DFT results

With PET-OMat-S (machine-learned potential), we obtain for GaB3SbN3 (R3m) an elastic constant C44 of 12.11 GPa and a Poisson's ratio (Hill average) of 0.291. With DFT (PBEsol), we obtain for zinc-blende ZnS (F-43m) (-0.75% biaxial strain in the (110) plane) a lowest optical phonon at the zone centre (negative if imaginary) of 283.9 cm⁻¹, a mean electronic relative permittivity of 6.061 and a long-wavelength refractive index (mean over directions) of 2.462. Experiment gives unstrained ZnS (cubic, F-43m) an electronic permittivity of 5.13. Experiment gives unstrained ZnS (zincblende, F-43m) a refractive index of 2.25 (at 10600 nm). Calculations on Ge$_2$SbInTe$_5$ (P3m1, No. 156) with DFT-LDA yield a volume of 27.4 Å³ per atom. With DFT (PBEsol), we obtain for an ultrathin sheet of SnSSe (remark: doubtful) an ionization potential of 6.00 eV. Calculations on CuPt-ordered In$_{0.5}$Ga$_{0.5}$Sb with PET-OMat-S (machine-learned potential) yield a volume of 33.3 Å³ per atom. Calculations on Ga$_3$AlPAs$_3$ (Cm, No. 8) (+0.8% biaxial strain in the (010) plane) with GLLB-SC yield a calculated smallest direct gap of 1.565 eV. Calculations on CdMnTe$_2$ (I-42d, No. 122) with DFT (PBE) (remark: not the ground state) yield a largest spin moment on one atom of 4.274 μB and an energy relative to the P-3m1 structure of -121.2 meV/atom. Calculations on HgPbTe$_2$ (P4/mmm, No. 123) with PBE+D3(BJ) (remark: doubtful: it includes the strain energy of another functional's geometry) yield an energy of formation of -0.18 eV per atom. With DFT (PBEsol), we obtain for CGeSi (P3m1, No. 156) a volume of 14.0 Å³ per atom. Calculations on As$_2$SeTe$_2$ (R3m, No. 160) with MS2 (remark: doubtful: it includes the strain energy of another functional's geometry) yield an energy of formation of -0.01 eV per atom. Calculations on Ti$_2$Si$_3$C$_5$ (R3m, No. 160) with r2SCAN meta-GGA yield a hole mass (harmonic mean over directions) of 0.600 m_e. Calculations on rocksalt NaI (-4.5% uniaxial strain along [111], other dimensions held) with DFT (PBE) yield a hole mass (harmonic mean over directions) of 0.709 m_e. Calculations on B$_2$PSb (R3m, No. 160) (at 8 GPa) with r2SCAN meta-GGA yield a lowest optical phonon at the zone centre (negative if imaginary) of 153.6 cm⁻¹. With DFT (PBE), we obtain for HfZr2TiO8 (I-42m) (+1.5% uniaxial strain along [100]) a calculated smallest direct gap of 3.540 eV. Calculations on GeSi2C3 (P63mc) (-0.8% biaxial strain in the (11-20) plane) with GFN1-xTB (tight binding) yield a volume of 11.5 Å³ per atom. Calculations on ScPbPCl$_2$ (P-6m2, No. 187) with DFT-LDA (remark: without LO-TO splitting) yield a top optical phonon of 419 cm⁻¹. Calculations on Ti$_3$MoSi$_8$ (C222, No. 21) (+0.5% biaxial strain in the (001) plane) with DFT (PBEsol) yield a volume of 13.7 Å³ per atom. Calculations on wurtzite AlN (P63mc) (+1.6% uniaxial strain along [11-20]) with DFT (PBEsol) yield a mean transverse strain of -0.421 %. With DFT (PBEsol), we obtain for 2H-CuInO$_2$ (P6$_3$/mmc, No. 194) a volume of 13.5 Å³ per atom. In experiments on CuInO2 (R-3m), the volume is 13.60 Å³/atom (diffraction). Calculations on Li$_2$SbNbS$_6$ (R-3, No. 148) with DFT (PBEsol) (remark: doubtful: the gap is so narrow that the bands may be crossed or inverted) yield a calculated band gap of 0.12 eV. Calculations on SnSi3O8 (P3m1) with DFT (PBEsol) yield a calculated smallest direct gap of 3.224 eV. With r2SCAN meta-GGA, we obtain for Zr2SnTiO8 (I-42m) a calculated band gap of 2.71 eV. With DFT (PBE), we obtain for Cu2ZrP2 (P-3m1) (-1.2% uniaxial strain along [0001]) a density of states within about 0.2 eV of the Fermi level of 0.136 states/eV per atom. Calculations on SbSe$_3$ (P4/mmm, No. 123) (+3.6% shear strain between [001] and [100]) with DFT (PBEsol) yield a density of states within about 0.2 eV of the Fermi level of 0.560 states/eV per atom, an energy relative to the unstrained cell of 0.931 meV/atom and a shear stress of 0.356 GPa. Calculations on InB$_3$N$_2$P$_2$ (P3m1, No. 156) with DFT (PBEsol) yield a density of states within about 0.2 eV of the Fermi level of 0.098 states/eV per atom. Calculations on Sr$_2$TiNbO$_6$ (P4/mmm, No. 123) (-0.8% biaxial strain in the (110) plane) with DFT (PBEsol) yield a volume of 12.3 Å³ per atom. Calculations on La$_2$Mn$_3$AuSi$_4$ (P-4m2, No. 115) with PET-OMat-S (machine-learned potential) yield a shear modulus (Hill average) of 61.46 GPa, a Young's modulus (Hill average) of 152.3 GPa, an elastic constant C11 of 158.7 GPa, an elastic constant C12 of 50.91 GPa, an elastic constant C13 of 73.49 GPa and an elastic constant C33 of 166.7 GPa. Calculations on LuInGa$_2$O$_6$ (Cm, No. 8) with MACE-MPA-0 (machine-learned potential) yield an energy of formation of -2.30 eV per atom. Calculations on Ge$_2$SbAsTe$_5$ (P3m1, No. 156) with DFT (PBE) yield a calculated band gap of 0.15 eV. With HSE06@PBE, we obtain for ordered Ge$_{1.5}$Si$_{1.5}$N$_4$ (P-6, No. 174) (-1.6% biaxial strain in the (0001) plane) a calculated band gap of 4.91 eV. Calculations on In2Ga4P5As (Cm) with PET-OMAD-S+D3(BJ) (machine-learned potential) yield an energy of formation of -0.25 eV per atom. Calculations on TiHfCN (R3m) (on the lattice of TiTaCN) with DFT-LDA yield a density of states within about 0.2 eV of the Fermi level of 0.292 states/eV per atom and a mean Fermi velocity of 6.807 10⁵ m/s.